First-principles data

Crystal & Space group & System & experiment & Functional & Remark & Electron affinity [eV] \\
\hline
γ-GaSe & R3m & sheet, 2 layers & GaSe (phase not stated): electron affinity 3.35 eV & HSE06@PBE & - & 3.62 \\
Ge2SiH & - & isolated sheet, F-terminated in place of the outermost H & - & r2SCAN meta-GGA & - & 6.29 \\
NaGeI3 & No. 11 & isolated sheet, number of layers: 2 & - & optB86b-vdW & - & 3.47 \\
MgCd2O3 (magnesium cadmium oxide) & No. 156 & (11-20)-oriented surface, 5.1 Å thick film & - & DFT (PBEsol) & - & 4.34 \\
InGaO3 (indium gallium oxide) & No. 148 & (0001)-oriented surface, 14.0 Å thick film & - & PBE+D3 & - & 4.05 \\
O3-CoLiO2(11-20) surface & - & 8.4 Å thick film & - & LAK & - & 4.35 \\
BN & No. 187 & isolated sheet, 1L nanosheet & BN (cubic, F-43m): electron affinity -0.3 eV & HSE06 hybrid DFT & - & 0.95 \\
hexagonal H2CdO2 & - & isolated sheet, number of layers: 4 & - & DFT-LDA & - & 2.75 \\
Hf3SeS5 & P31m & sheet, 2 layers & - & HSE06 hybrid DFT & - & 4.91 \\
zinc-blende SiGe(110) surface & No. 216 & film thickness: 15.7 Å, termination: H & - & HSE06@PBE & - & 3.29 \\
zinc-blende MgTe(110) surface & - & 6.9 Å thick film & - & r2SCAN meta-GGA & - & 3.20 \\
Zn3S2Se & P3m1 & (11-20) surface, 5.8 Å film & - & PBE0@PBE & - & 3.05 \\
chalcopyrite ZnGeP2 & I-42d & (110) surface, 7.8 Å film & ZnGeP2 (I-42d): electron affinity 3.58 eV & DFT (PBE) & - & 4.61 \\
zincite (ZnO) & - & (10-10)-oriented surface, 5.6 Å thick film & electron affinity 4.6 eV ((10-10) face) & DFT (PBEsol) & - & 4.61 \\
PbZnO2 (lead zinc oxide) & No. 99 & isolated sheet, number of layers: 4 & - & r2SCAN meta-GGA & doubtful & 4.16 \\
MgZn4S5 (magnesium zinc sulfide) & No. 44 & (100)-oriented surface, 3.8 Å thick film & - & HSE06@PBE & - & 2.93 \\
BiCdO2Cl & No. 11 & isolated sheet, 1L nanosheet & - & PBE+D3 & - & 3.70 \\
In3PAs2(11-20) surface & No. 156 & 8.5 Å thick film & - & r2SCAN+rVV10 & - & 3.94 \\
Ge3Si3P4As2 & - & isolated sheet & - & DFT (PBE) & doubtful & 3.87 \\
GeS & - & sheet & - & SCAN & - & 3.17 \\
HfGeO4 & I41/a & (001) surface, 5.2 Å film & - & DFT (PBEsol) & - & 4.15 \\
Si3GeSn2(100) surface & No. 119 & film thickness: 4.1 Å, termination: H & - & PW91 & - & 3.37 \\
4H-Ge(10-10) surface & - & film thickness: 3.5 Å, termination: H & - & HSE06 hybrid DFT & - & 2.84 \\
WS2 & P63/mmc & sheet, 4 layers & WS2 (R3m): electron affinity 3.62 eV (film, 1 layer, inverse photoemission with UPS) & DFT-LDA & - & 4.31 \\